HfZrMo2Ge2 [I4mm, No. 107] by r²SCAN => atomic volume 17.5 A^3/atom
Na2TiTeO6 [R3], -2.4% biaxial strain in the (0001) plane by r²SCAN => atomic volume 12.0 A^3/atom
fluorite-type plumbous fluoride by PET-MAD-S 1.6 (machine-learned potential) => atomic volume 17.4 A^3/atom; vs experimental value: volume 18.02 Å³/atom (diffraction)
ZrMoS4 [Pmmn], +1.2% uniaxial strain along [100] by GFN1-xTB (tight binding) (remark: doubtful: it relaxed to a cell whose proportions differ from the given one's by over 8%) => atomic volume 19.6 A^3/atom
RhSn2 [I4/mcm] by MS-B86bl => atomic volume 19.6 A^3/atom; vs experimental value: volume 19.25 Å³/atom (diffraction)
CsHF [C2/m, No. 12] by PBEsol+D4 => atomic volume 21.9 A^3/atom
ZrGeO4 [Cmmm], -0.8% biaxial strain in the (010) plane by GGA-PBEsol => atomic volume 11.0 A^3/atom; vs experimental value: unstrained ZrGeO4 (I41/a): volume 10.41 Å³/atom (diffraction)
TiTa7 [P4/mmm, No. 123] by HISS => atomic volume 18.0 A^3/atom
chalcopyrite AgAlSe2 [I-42d], +1% uniaxial strain along [100] by PET-OMAD-S (machine-learned potential) => atomic volume 24.1 A^3/atom; vs experimental value: unstrained AgAlSe2 (I-42d): volume 23.83 Å³/atom (diffraction)
AgCu5 [P4/mmm, No. 123], at 5 GPa by HISS => atomic volume 12.5 A^3/atom
AgIn2PSe2 [I-4m2, No. 119] by TPSS => atomic volume 27.9 A^3/atom
Sr2MgI6 [C2/m, No. 12] by r2SCAN+rVV10 => atomic volume 41.9 A^3/atom